First-principles data

Formula; Space group; Case; Functional; Remark; Result; experimental value
TaWSi3C5; P3m1; -; DFT-r2SCAN; -; density of states within about 0.2 eV of the Fermi level 0.211 states/eV per atom; -
Re3Ge; Pm-3n; -; DFT-HSE06; -; lowest optical phonon at the zone centre (negative if imaginary) -71.30 cm⁻¹; -
C6H18Cr2N12; R-3; -1.6% uniaxial strain along [1-100]; rVV10; -; volume 10.1 Å³/atom; -
anti-Ruddlesden–Popper Ca4As2O; -; +1.5% biaxial strain in (100), no Poisson relaxation; DFT-HSE06; -; "calculated smallest direct gap 2.219 eV; energy relative to the unstrained cell 4.494 meV/atom; mean in-plane stress, positive in tension 2.151 GPa"; -
CsY2TlTe4; P-6m2; biaxially strained by -1.2% in the (0001) plane; DFT-r2SCAN; -; volume 36.8 Å³/atom; -
NbCu; P4/nmm; -; SevenNet-l3i5 (machine-learned potential); -; lowest optical phonon at the zone centre (negative if imaginary) 118.7 cm⁻¹; -
cubic antiperovskite Ca3GeO; Pm-3m; pressurized to 2 GPa; DFT-HSE06; -; "calculated smallest direct gap 0.485 eV; median energy of the optical transitions 3.211 eV"; Ca3GeO (Imma): optical gap = 0.8 eV (from a Tauc plot for a direct gap, at room temperature, by diffuse reflectance, on a pressed powder)
Ni3In2Sn3; R-3m; -; DFT-r2SCAN; -; energy of formation 0.30 eV/atom; -
CuAg3Hg2Si2S8; P1; -; DFT-HSE06; -; volume 21.8 Å³/atom; -
Ta3Os; Pm-3n; -1.5% uniaxial deformation along [110]; MACE-MPA-0 (machine-learned potential); -; volume 16.8 Å³/atom; -
Ta2Nb2CN3; Cm; -; DFT-HSE06; -; density of states within about 0.2 eV of the Fermi level 0.254 states/eV per atom; -
Sr2OsZnO6; C2/m; -; DFT-PBEsol; -; "density of states within about 0.2 eV of the Fermi level 0.420 states/eV per atom; spin polarisation near the Fermi level 92.22 %; largest spin moment on one atom 1.278 μB"; -
Mo4IrRhCu2; P4/mmm; biaxially strained by -4.5% in the (001) plane; r²SCAN+SOC; -; density of states within about 0.2 eV of the Fermi level 0.826 states/eV per atom; -
ordered Ge1.25Si1.75C; Pm; pressurized to 5 GPa; DFT-r2SCAN; -; calculated band gap 0.00 eV; -
BiAs2Te3; P-3m1; -; sX-LDA; -; calculated band gap 0.00 eV; -
Al6NAs5; R3; -; DFT-HSE06; -; energy of formation -0.65 eV/atom; -
SrZn2Sb2; P-3m1; -1.2% uniaxial strain along [1-100]; rev-vdW-DF2; -; density of states within about 0.2 eV of the Fermi level 0.040 states/eV per atom; -
MgVO3; Cmcm; -3% biaxial strain in the (010) plane, other dimensions held; DFT-r2SCAN; -; "mean distance to the nearest neighbour 1.802 Å; shortest distance from O to its first shell of neighbours 1.652 Å; longest distance from O to its first shell of neighbours 1.989 Å"; -
C6H6; Pbca; biaxially strained by +1.5% in the (010) plane; rVV10; doubtful; mean electron mass 1.70 m_e; -
Zr2PdAu3; P4mm; -; MACE-MPA-0 (machine-learned potential); without LO-TO splitting; top optical phonon 185 cm-1; -
ScGe2; Cmcm; -; MACE-MPA-0 (machine-learned potential); -; volume 18.7 Å³/atom; -
Cr3PtAu4; P2/m; -; DFT-r2SCAN; -; energy of formation -0.10 eV/atom; -
LuZr4In; Cmmm; -; PET-MAD-S 1.6 (machine-learned potential); -; "shear modulus (Hill average) 24.37 GPa; Young's modulus (Hill average) 65.59 GPa; Poisson's ratio (Hill average) 0.346; longitudinal speed of sound in a polycrystal 3.680 km/s; transverse speed of sound in a polycrystal 1.787 km/s; elastic Debye temperature 208.0 K"; -
SnH3Cl; Cmc21; pressurized to 1 GPa; rev-vdW-DF2; -; calculated smallest direct gap 4.159 eV; -
Np; Pnma; -; DFT-HSE06; -; calculated band gap 0.00 eV; band gap = 0 eV (a metal, no gap)
ordered InAs0.2Sb0.8; R3m; -; optB88-vdW; -; density of states within about 0.2 eV of the Fermi level 0.055 states/eV per atom; -
Ga6N2P3Sb; Pm; -; DFT (LDA); -; density of states within about 0.4 eV of the Fermi level 0.095 states/eV per atom; -
CoFe; R-3m; -; DFT (LDA); -; "density of states within about 0.2 eV of the Fermi level 1.888 states/eV per atom; mean Fermi velocity 2.445 10⁵ m/s; spin polarisation near the Fermi level 16.28 %; largest spin moment on one atom 1.734 μB"; CoFe (Pm-3m): ordered moment = 2.9 μB (for Fe, ordered alloy, neutron diffraction and magnetometer)
NbMnPd6; P4/mmm; pressurized to 10 GPa; HSE12; -; "transverse speed of sound in a polycrystal 3.009 km/s; elastic Debye temperature 411.5 K"; -
Sb2SeO6; Ccce; -; MACE-MPA-0 (machine-learned potential); without LO-TO splitting; top optical phonon 771 cm-1; -
P13C2; R-3m; -; DFT-PBEsol; -; energy of formation 0.68 eV/atom; -
Nb4CdGaC2; P-6m2; -; DFT-r2SCAN; -; calculated band gap 0.00 eV; -